{"compound": "cubic Cu3N", "system": "+1.5% (001) biaxial strain", "method": "PBEsol+D3(BJ)", "volume per atom [A^3/atom]": 13, "experiment": "unstrained Cu3N (Pm-3m): volume = 13.87 Å³/atom (diffraction)"}
{"compound": "Hf2ZrTa3Mn6", "space_group": "Cmmm", "method": "PET-OMat-S (machine-learned potential)", "ΔHf [eV atom⁻¹]": -0.2}
{"compound": "CdInPSe", "space_group": "R3m", "system": "uniaxially strained by -1.5% along [0001]", "method": "PET-OMAD-S (machine-learned potential)", "volume per atom [A^3/atom]": 26}
{"compound": "Ga2Al3N5", "space_group": "I4/mmm", "system": "+2.4% shear strain between [110] and [001]", "method": "DFT-PBEsol", "remark": "without LO-TO splitting", "highest Γ-point phonon frequency [cm-1]": 763}
{"compound": "InNiBi", "space_group": "F-43m", "method": "DFT (r2SCAN)", "remark": "without LO-TO splitting", "highest Γ-point phonon frequency [cm-1]": 141}
{"compound": "Ag2ScGaSSe3", "space_group": "P1", "method": "PET-OMAD-S (machine-learned potential)", "volume per atom [A^3/atom]": 25}
{"compound": "Cu2ZnSnSe3Te", "space_group": "Cm", "system": "-2.4% biaxial strain in the (001) plane", "method": "PET-MAD-S 1.6 (machine-learned potential)", "volume per atom [A^3/atom]": 24}
{"compound": "Pb2SnI6", "space_group": "C2/m", "method": "hybrid DFT (HSE06)", "calculated bandgap energy [eV]": 2.6}
{"compound": "CuAlTe2", "space_group": "Pm", "system": "at 0.5 GPa", "method": "HSE06+D3(BJ)", "remark": "doubtful", "calculated bandgap energy [eV]": 1.0, "experiment": "CuAlTe2 (I-42d) at ambient pressure: band gap = 2.06 eV"}
{"compound": "Nb2TaC3", "space_group": "Immm", "method": "DFT-PBEsol", "ρ(300 K) [uOhm cm]": 18}
{"compound": "V3InO6", "space_group": "R3", "method": "hybrid DFT (HSE06)", "ΔHf [eV atom⁻¹]": -2.5}
{"compound": "BaAl2O4", "space_group": "Ama2", "method": "hybrid DFT (HSE06)", "calculated bandgap energy [eV]": 5.6, "experiment": "BaAl2O4 (P63): band gap = 5.8 eV (approximate)"}
{"compound": "CsPS2", "space_group": "R-3m", "method": "rSCAN", "calculated bandgap energy [eV]": 0.7}
{"compound": "Ni5SiAs", "space_group": "P4/mmm", "method": "DFT (LDA)", "mean density of states in a window of roughly ±0.2 eV centred on EF [states/eV per atom]": 0.526}
{"compound": "WTaC2", "space_group": "Pmm2", "method": "hybrid DFT (HSE06)", "remark": "without LO-TO splitting", "highest Γ-point phonon frequency [cm-1]": 658}
{"compound": "ErHAt2", "space_group": "P6_3/mmc", "method": "HSE06+D3(BJ)", "magnetic moment per atom [μB per atom]": 0.8}